First-principles data

1. tetragonal chromium tin oxide (CrSn2O6) (P4_2/mnm), under uniaxial strain of -2.4% in the [110] direction: PBEsol+SOC computed energy gap 0.00 eV
2. tetragonal scandium titanium nitride (Sc2TiN3) (I4/mmm): r2SCAN+D3(BJ) computed energy gap 0.00 eV
3. tetragonal Pd-Ag compound Pd3Ag2 (P4/mmm), -1% isotropic strain within the (001) plane: LDA computed energy gap 0.00 eV
4. triclinic Pd-Cu-Au-In compound Pd6CuAuIn2 (P-1), (001) plane strained biaxially by +1.6%, remaining dimensions unchanged: PBEsol computed energy gap 0.00 eV
5. tetragonal cesium beryllium arsenide (CsBe4As3) (P4/mmm), under uniaxial strain of -3% in the [001] direction: HSE06 computed energy gap 1.24 eV
6. orthorhombic yttrium platinum aluminum germanide (YPtAlGe) (Cmcm), (001) plane strained biaxially by -4.5%, remaining dimensions unchanged: r2SCAN computed energy gap 0.00 eV
7. tetragonal Rh-Pt-Al compound RhPtAl2 (P4/mmm): HSE12s computed energy gap 0.00 eV
8. Cu2CdSiS4 (C2): HSE06 computed energy gap 2.53 eV [observed: Cu2CdSiS4 (orthorhombic, Pmn21): band gap = 2.45 eV]
9. orthorhombic Cd3MgS2Se2 (Cmmm), +1% strain along the [010] axis, no transverse cell relaxation: HSE06 computed energy gap 0.52 eV
10. Ni2Cu (P-3m1), -0.75% biaxial strain in the (0001) plane: revTPSS (remark: doubtful: the cell isn't fully relaxed) computed energy gap 0.00 eV
11. monoclinic Ca-Ni-Al compound Ca4Ni4Al (C2/m), +1.5% isotropic strain within the (010) plane: mBEEF computed energy gap 0.00 eV
12. Zn2TlAlCl4 (Cm), on the lattice of Hg2TlAlCl4: B1WC computed energy gap 1.55 eV
13. tetragonal Ba-In compound Ba5In (P4/mmm), under uniaxial strain of +2% in the [100] direction: HSE06 computed energy gap 0.00 eV
14. orthorhombic indium aluminum phosphide (InAl3P4) (Amm2), +1% isotropic strain within the (100) plane: GW (G0W0@LDA) computed energy gap 2.00 eV
15. rhombohedral Fe-Co-Pt compound Fe5Co2Pt (R3m), +4.5% isotropic strain within the (0001) plane: HSE06 computed energy gap 0.00 eV
16. monoclinic molybdenum selenide (MoSe2) (C2/m): HSE06 computed energy gap 0.00 eV [observed: MoSe2 (P63/mmc): band gap = 1.1 eV (indirect)]
17. monoclinic barium copper nickel fluoride (BaCuNiF6) (C2): r2SCAN computed energy gap 1.05 eV
18. In3P2As (I-4m2): B1WC computed energy gap 0.97 eV
19. monoclinic SrCF (C2/m), -4.5% isotropic strain within the (001) plane: evGW0@r2SCAN computed energy gap 6.82 eV
20. trigonal zirconium molybdenum selenide (ZrMo2Se8) (P-3m1): HSE06+D3(BJ) computed energy gap 0.51 eV
21. cubic Laves phase CaNi2: PBEsol+DMFT computed energy gap 0.00 eV [observed: band gap = 0 eV (a metal, no gap)]
22. TiNbW2Al12 (Pmmm), +0.5% uniaxial strain along [100]: HSE06 computed energy gap 0.00 eV
23. tetragonal Nb-Au compound Nb3Au2 (I4/mmm), under uniaxial strain of +3% in the [001] direction: AM05 computed energy gap 0.00 eV
24. triclinic Sn4Ge4SeSTe6 (P-1): AM05 computed energy gap 0.16 eV